Computed values

| compound | symmetry | case | theory | result | experiment |
|---|---|---|---|---|---|
| BeCu2Br4 | #121 | - | GFN1-xTB (tight binding) | stiffness matrix element C33 41.72 GPa; stiffness matrix element C44 14.82 GPa; Γ-point frequency of the computational cell's topmost phonon branch 520.1 cm^-1; Poisson's ratio (Voigt–Reuss–Hill average) 0.324; isotropic aggregate VP 3.038 km s⁻¹; vt (polycrystal) 1.552 km s⁻¹ | - |
| monoclinic copper germanium sulfide | #9 | (001) in-plane biaxial strain of +1.5%, no out-of-plane cell relaxation | HISS | calculated band-gap energy 1.96 eV | unstrained Cu2GeS3 (Cc): band gap 1.59 eV (exciton photoluminescence) |
| FeNi2Ge | #225 | - | PBEsol+SOC | calculated band-gap energy 0.00 eV | - |
| Ti3AgN2 | #194 | - | MACE-MPA-0 (machine-learned potential) | min. optical phonon freq. at Γ (imag. as negative) 40.55 cm^-1 | - |